{"compound": "AgIn₃", "space_group": "P6₃/mmc", "method": "r2SCAN meta-GGA", "atomic volume [Å³ per atom]": 26.9}
{"compound": "HfCl₄", "space_group": "P2/c", "system": "(001) plane strained biaxially by -0.75%", "method": "PET-OMat-S+D3(BJ) (machine-learned potential)", "atomic volume [Å³ per atom]": 27.1, "measured": "unstrained HfCl4 (P2/c): volume = 27.35 Å³/atom (diffraction)"}
{"compound": "ScGaO₃", "space_group": "R32", "system": "(0001) plane strained biaxially by +2%", "method": "CHGNet 0.3.0 (machine-learned potential)", "atomic volume [Å³ per atom]": 11.2}
{"compound": "GaAl₃N₄", "space_group": "P3m1", "system": "(0001) plane strained biaxially by -1.5%", "method": "DFT (PBEsol)", "remark": "without LO-TO splitting", "highest phonon wavenumber at q = 0 (without LO–TO splitting) [1/cm]": 823}
{"compound": "SrLaFe2O6", "space_group": "P4/mmm", "system": "spins alternating (001) planes", "method": "DFT (PBE)", "remark": "doubtful", "ΔE relative to the FM-initialized calculation [meV per Fe atom]": 102.4}
{"compound": "SrCa₂F₆", "space_group": "P3̄m1", "method": "GW (G₀W₀@PBE)", "computed Eg^dir [eV]": 10.58}
{"compound": "TiSSe", "space_group": "P-3m1", "system": "+2% uniaxial strain along [1-100], other dimensions held", "method": "DFT-LDA", "average DOS within approximately ±0.2 eV of the Fermi level [states/eV per atom]": 0.277}
{"compound": "BCT-ZnO", "method": "DFT (PBE)", "average electron effective mass [mₑ]": 0.16, "measured": "ZnO (hexagonal, P63mc): electron mass = 0.27 m_e (300 K)"}
{"compound": "HfZrNbN₃", "space_group": "P3m1", "system": "ε_biax = +1.5% in the (0001) plane, all other strains zero", "method": "DFT (PBE)", "⟨dNN⟩ [angstrom]": 2.261, "min. N–1NN distance [angstrom]": 2.249, "longest N bond length in the first coordination shell [angstrom]": 2.347}
{"compound": "β-Si₃N₄", "system": "(101̄0) plane strained biaxially by -2.4%", "method": "PBE+D3(BJ)", "strain energy Es [meV per atom]": 18.78, "mean in-plane stress (negative in compression) [GPa]": -12.09}
{"compound": "rutile GeO2", "space_group": "P42/mnm", "method": "DFT (PBE)", "remark": "doubtful", "static dielectric constant κ": 15.5, "measured": "static permittivity = 14.5 (single crystal, in the basal plane, infrared reflectance)"}
{"compound": "MgZnO₂", "space_group": "P3m1", "system": "(0001) plane strained biaxially by -1%", "method": "DFT-LDA", "atomic volume [Å³ per atom]": 11.4}
{"compound": "NbMoS₄", "space_group": "Pm", "method": "PBE+D3(BJ)", "atomic volume [Å³ per atom]": 17.6}
{"compound": "BAlAsSb", "space_group": "R3m", "method": "DFT (PBE)", "computed VBM–CBM gap [eV]": 0.74}
{"compound": "Zr₂InC MAX phase", "method": "WC", "enthalpy of formation [eV per atom]": -0.81}
{"compound": "MgCoPtO₄", "space_group": "Imma", "method": "r2SCAN meta-GGA", "maximum spin magnetic moment on a single atom [μ_B]": 2.620}